Simulation summary

| Compound | Space group | System | Theory | Cell volume per atom [Å^3/atom] | experiment |
|---|---|---|---|---|---|
| tetragonal PdAu6In | I4/mmm | - | HISS+SOC | 17.3 | - |
| SnS2 | Fd-3m | - | SevenNet-l3i5 (machine-learned potential) | 24.4 | - |
| trigonal BaIrGeO6 | P312 | -1% (0001) biaxial strain | N12 | 14.3 | - |
| MgPb4SSe4 | I4/m | +1% biaxial strain in the (001) plane | SG4 | 26.7 | - |
| trigonal ZrCr2SiC4 | P3m1 | - | GGA-PBEsol | 11.3 | - |
| orthorhombic HfMoWN3 | Imm2 | pressurized to 7.5 GPa | PET-OMat-S (machine-learned potential) | 11.0 | - |
| orthorhombic La4Au3Li | Pmm2 | - | SevenNet-0 (machine-learned potential) | 28.4 | - |
| monoclinic Pd5AuC2 | C2 | - | GGA-PBEsol | 13.2 | - |
| rutile GeO2 | - | +0.5% uniaxial strain parallel to [100] | GGA-PBEsol | 9.4 | unstrained GeO2 (P42/mnm): volume = 9.22 Å³/atom (diffraction) |
| rhombohedral Sn2Ge2Si3 | R3m | +1.6% (0001) biaxial strain | BEEF-vdW | 26.5 | - |
| tetragonal TaW4Cr4 | I4/mmm | - | r²SCAN | 14.2 | - |
| hcp Cu | - | - | r²SCAN | 11.5 | Cu (Fm-3m): volume = 11.81 Å³/atom (diffraction) |
| CsRbK2Sr4Bi4 | I4mm | +1.6% biaxial strain in the (001) plane | PET-OMAD-S+D3(BJ) (machine-learned potential) | 43.6 | - |
| orthorhombic CTe2 | Pbcn | - | rVV10 | 33.7 | - |
| orthorhombic MnB4 | Immm | -1.2% (100) biaxial strain | PET-OMat-S (machine-learned potential) | 7.2 | unstrained MnB4 (C2/m): volume = 7.33 Å³/atom (diffraction) |
| hexagonal BaCuBi | P63/mmc | - | GGA-PBEsol | 29.7 | volume = 30.43 Å³/atom (diffraction) |
| monoclinic Fe3Co2Pt4Ni3 | P2/m | - | GGA-PBEsol | 12.4 | - |
| 1T-TaS2 | - | - | rev-vdW-DF2 | 19.1 | TaS2 (Fmm2): volume = 35.06 Å³/atom (diffraction) |
| monoclinic NiCu6 | C2/m | +0.75% uniaxial strain parallel to [010] | HSE | 11.7 | - |
| hexagonal YZnAl | P63/mmc | -1.2% (0001) biaxial strain | r²SCAN | 20.4 | - |
| monoclinic WMoSSe3 | Pm | +1.6% uniaxial strain parallel to [010] | MACE-MPA-0+D3(BJ) (machine-learned potential) | 20.2 | - |
| Ta4Ru2NiAl9 | P4mm | - | PET-OMat-S (machine-learned potential) | 15.4 | - |
| monoclinic HfVO4 | C2/m | +0.8% (001) biaxial strain | HSE | 13.0 | - |
| tetragonal UCu2Si2 | P4/nmm | +1% (100) biaxial strain | SevenNet-l3i5 (machine-learned potential) | 15.5 | unstrained UCu2Si2 (I4/mmm): volume = 15.75 Å³/atom (diffraction) |